Simulation summary

When Cs2Na2HgP2 (R-3m) is calculated with r2SCAN+D3(BJ), the average electron effective mass is 0.35 mₑ.
We ran WC on Ti2W3CN4 (P3m1) (remark: doubtful: it includes the strain energy of another functional's geometry) and found that its formation energy per atom is -0.93 eV atom⁻¹.
We ran TM on Os3Al (Fm-3m, No. 225) and found that its average DOS within approximately ±0.2 eV of the Fermi level is 1.025 states/eV per atom and its Fermi velocity averaged over the Fermi surface is 2.557 10⁵ m/s.
We ran PET-MAD-S 1.6 (machine-learned potential) on Ir7Zn (Fm-3m, No. 225) and found that its v_L (polycrystal) is 4.801 km s⁻¹, its polycrystalline shear wave velocity is 2.733 km s⁻¹ and its Θ_D (elastic) is 374.1 K.
We ran HISS on Nb3In (Pm-3n, No. 223) and found that its calculated electronic band gap is 0.00 eV. Measurements on it find a band gap of 0 eV (a metal, no gap).
When CuTaN2 (P4/mmm, No. 123) is calculated with r²SCAN, the volume is 10.0 Å³/atom. As measured, CuTaN2 (R-3m) has a volume of 12.38 Å³/atom (293 K, diffraction).
We ran r2SCAN+D3(BJ) on ordered MgSe0.2Te0.8 (I-4m2, No. 119) (remark: without LO-TO splitting) and found that its highest-frequency Γ mode without LO–TO splitting is 299 cm-1.
We ran rVV10 on Ti3S2Se4 (P3m1) (-0.5% biaxial strain in the (0001) plane) and found that its average DOS within approximately ±0.2 eV of the Fermi level is 0.298 states/eV per atom, its strain energy is 0.436 meV/atom and its mean in-plane normal stress in the tension-positive convention is -0.665 GPa.
When Ba2SrCaO4 (P2/m, No. 10) (shear strain of +3.6% between the [100] and [010] directions) is calculated with DD-r2SCANH, the calculated electronic band gap is 4.83 eV.
We ran LDA on Y2SbSe (R-3m, No. 166) (remark: without LO-TO splitting) and found that its highest-frequency Γ mode without LO–TO splitting is 203 cm-1.
When Cd2HfZn3 (P4/mmm, No. 123) is calculated with HSE06, the average DOS within approximately ±0.2 eV of the Fermi level is 0.254 states/eV per atom.
We ran r²SCAN on CdGaSn2 (P4/mmm, No. 123) and found that its calculated electronic band gap is 0.00 eV.
We ran r²SCAN on BaCuZnAl (R3m) and found that its bulk resistivity at room temperature is 31.1 μΩ cm.
We ran PBEsol on Pb5SnTe6 (C2/m, No. 12) and found that its formation energy per atom is -0.36 eV atom⁻¹.
We ran HSE06 on MgCd4S2Se3 (R3m, No. 160) and found that its calculated electronic band gap is 1.80 eV.
We ran LC-ωPBE on F (R-3m) (at 1 GPa) (remark: doubtful: the result may owe much to the strain of another method's geometry) and found that its calculated electronic band gap is 11.92 eV.
When ZnMoO4 (C2/c, No. 15) is calculated with LDA, the calculated electronic band gap is 2.73 eV. As measured, ZnMoO4 (wolframite, P2/c) has a band gap of 3.22 eV.
When FeCo2Pb (Fm-3m, No. 225) (keeping the FeCo2Ge lattice) is calculated with PBEsol, the wavenumber of the lowest-lying optical phonon at the Brillouin zone centre (negative if imaginary) is 224.0 cm-1.
We ran HSE06 on CaGe (Cmcm, No. 63) (remark: without LO-TO splitting) and found that its highest-frequency Γ mode without LO–TO splitting is 227 cm-1.
We ran HSE06 on CaSnF6 (P312, No. 149) and found that its calculated electronic band gap is 8.02 eV.
When HgAsP (R3m) is calculated with r²SCAN, the second-order elastic constant C13 is 6.88 GPa, the second-order elastic constant C33 is 20.80 GPa, the second-order elastic constant C44 is 2.73 GPa and the Poisson's ratio (Voigt–Reuss–Hill average) is 0.272.
We ran LDA on MgNiPtZn (F-43m) and found that its formation energy per atom is -0.46 eV atom⁻¹.
When TlKHgTe (F-43m, No. 216) is calculated with PBEsol (remark: doubtful), the orientationally averaged electronic relative permittivity ε_r,∞ is 13.21 and the zero-frequency electronic refractive index (directional average) is 3.635.
When VFePtPd (I-4m2, No. 119) is calculated with PBEsol (remark: doubtful), the wavenumber of the lowest-lying optical phonon at the Brillouin zone centre (negative if imaginary) is 134.5 cm-1.